The (10-10) surface of IrPd2Te6 [P-31m] (film 6.2 angstroms in thickness) was studied in DFT-LDA (remark: doubtful: it includes the strain energy of another functional's geometry), where its surface energy equals 0.86 J/m2.
Within MEAM (force field), FePt8 [I4/mmm] (remark: without LO-TO splitting) is found to have a highest zone-center phonon of 191 cm-1.
Sc incorporated on the Ta sublattice in C15 Cr2Ta (1/8 substitution) was studied in DFT (PBEsol), where its substitution energy equals 0.42 eV.
A neutral Ca self-interstitial in Ca2Cu3Ge4Zn [P-4m2] (supercell size: 30 atoms) was studied in r2SCAN meta-GGA, where its largest shift of a host atom equals 1.246 Å.
Ag incorporated on the Zn sublattice (9-fold site) in LaRh2Zn5 [Immm] (1/20 substitution) was studied in r2SCAN meta-GGA, where its substitution energy equals 0.56 eV.
Within SCAN+rVV10, Re incorporated on the Ta sublattice in O5Ta2 [Cmmm] (1/8 substitution) (remark: doubtful: the moment doesn't fit the electron count, so bands are partly filled on this k-mesh) is found to have a calculated widest gap near the Fermi level of 0.975 eV and a calculated gap between filled and empty levels of 0.000 eV. Experiment gives undoped O5Ta2 (Amm2) a band gap of 4.0 eV (powder, diffuse reflectance).
Within r2SCAN meta-GGA, FeGeMn2 [F-43m] is found to have a calculated band gap of 0.00 eV.
Ta2NbWRu2 [Cmmm] was studied in r²SCAN-L (remark: doubtful: it includes the strain energy of another functional's geometry), where its formation energy equals -0.28 eV/atom.
Within DFT (PBEsol), the neutral C interstitial in Ni2VZn [P4/mmm] (supercell size: 32 atoms) is found to have a density of states within about 0.4 eV of the Fermi level of 0.678 states/eV per atom.
Within r2SCAN meta-GGA, Te substituting for Se (site 2 of 2) in Y8GaP3Se4 [R-3m] (1 in 8) is found to have a density of states within about 0.4 eV of the Fermi level of 0.276 states/eV per atom.
Within HISS, wakefieldite (O4VY) is found to have a calculated widest gap near the Fermi level of 5.311 eV and a calculated gap between filled and empty levels of 5.311 eV. Measurements on it find a band gap of 3.8 eV (zircon, single crystal, optical absorption and reflectance).
Ba2Au3Sn4Ge [P-4m2] was studied in r²SCAN+D3(BJ)+SOC, where its density of states within about 0.4 eV of the Fermi level equals 0.355 states/eV per atom.
The (010) surface of Ag2Zn2TeO6 [C2/m] (13.8 Å film) was studied in HSE06 hybrid DFT, where its ionization potential equals 5.79 eV.
Pd incorporated on the Pb sublattice (site 1 of 2) in O4Pb3 [Pbam] (1/12 substitution) was studied in r2SCAN meta-GGA, where its substitution energy equals 1.65 eV.
Within PET-OMat-S (machine-learned potential), P incorporated on the N sublattice in Cl3La4NS3 [P63mc] (1/4 substitution) is found to have a substitution energy of 2.79 eV.
La4Si4TiZr3 [I-42m] was studied in DFT (PBEsol), where its density of states within about 0.4 eV of the Fermi level equals 1.171 states/eV per atom and its energy of mixing from LaZrSi and LaTiSi in the P4/nmm structure equals 7.153 meV/atom.
Within r2SCAN meta-GGA, Sn incorporated on the Ga sublattice (next to 1 Ga and 3 Te) in a sheet of Ga2STe (1/18 substitution) (remark: doubtful) is found to have a work function of 3.89 eV.
Within DFT (PBEsol), CoCrP2 [Pmc21] is found to have a density of states within about 0.2 eV of the Fermi level of 0.572 states/eV per atom, a spin polarisation near the Fermi level of -12.98 %, a shear modulus (Hill average) of 129.3 GPa, a Young's modulus (Hill average) of 321.1 GPa, a largest spin moment on one atom of 0.760 μB and a Poisson's ratio (Hill average) of 0.241.
Within DFT (PBEsol), Co incorporated on the Mn sublattice in IrMn2N [P-6m2] (1/18 substitution) is found to have a density of states within about 0.4 eV of the Fermi level of 1.006 states/eV per atom.
The (11-20) surface of Co2Mo3NiSi3 [P3m1] (film 7.6 angstroms in thickness) was studied in r2SCAN meta-GGA, where its mean distance to the nearest neighbour equals 2.294 Å, its distance between the film's outermost nuclei equals 6.049 Å and its shortest distance between two atoms equals 2.195 Å.
Cr substituting for W in WPd3Cu2 [P4/mmm] (1 in 4) was studied in r2SCAN meta-GGA (remark: doubtful), where its net spin moment of the cell equals 2.152 μB.
Within r2SCAN meta-GGA, Ba3Ca3Mg2 [C2/m] is found to have a density of states within about 0.4 eV of the Fermi level of 1.129 states/eV per atom.
Within r²SCAN+SOC, a neutral Zr monovacancy (site 3 of 3) in Al2C4Ta3Zr3 [P3m1] (supercell size: 36 atoms) is found to have a density of states within about 0.4 eV of the Fermi level of 0.298 states/eV per atom.
Within TM, a (100) film of Nb2Au (about 8 Å thick, with Ta for the outermost Nb) is found to have a calculated band gap of 0.00 eV.
S incorporated on the Te sublattice (next to 3 Sb) in a sheet of SbScSe2Te (1/6 substitution) was studied in r2SCAN meta-GGA, where its lattice constant a equals 3.980 Å, its lattice constant b equals 10.78 Å, its height between the outermost atoms equals 7.004 Å, its mean distance from the doped site to its 3 nearest neighbours equals 2.629 Å and its change in area per atom equals -1.186 %.
La2Pd4NiSb3 [P-4m2] was studied in r2SCAN meta-GGA, where its density of states within about 0.4 eV of the Fermi level equals 0.741 states/eV per atom.
Within r2SCAN meta-GGA, Al3IrTa2 [P63/mmc] is found to have a lattice constant a of 5.130 Å, a lattice constant c of 8.035 Å, a density of 11.52 g/cm³, a mean distance to the nearest neighbour of 2.631 Å and a mean distance from Ta to its 16 nearest neighbours of 2.999 Å.
Within HSE06 hybrid DFT, the (100) surface of CoGe2RuY [I-4m2] (film 6.1 angstroms in thickness) is found to have a density of states within about 0.2 eV of the Fermi level of 0.432 states/eV per atom.
Cs incorporated on the Ba sublattice in BaHgS4Sn [Ama2] (1/4 substitution) was studied in r2SCAN meta-GGA, where its lattice constant a equals 11.12 Å, its lattice constant b equals 11.05 Å, its lattice constant c equals 6.720 Å, its mean distance from the doped site to its 8 nearest neighbours equals 3.505 Å and its change in volume per atom equals 3.060 %.
Within DFT-LDA, the (100) surface of CaIrNiP2 [I-4m2] (film 9.9 angstroms in thickness) is found to have a work function of 4.23 eV.
Within HSE06 hybrid DFT, Ge substituting for As in In6P4AsSb [P3m1] (1 in 4) is found to have a calculated gap between filled and empty levels of 0.000 eV.
Within BEEF-vdW, the (010) surface of AuCu4 [Immm] (3.5 Å film) (remark: doubtful) is found to have a density of states within about 0.2 eV of the Fermi level of 0.320 states/eV per atom.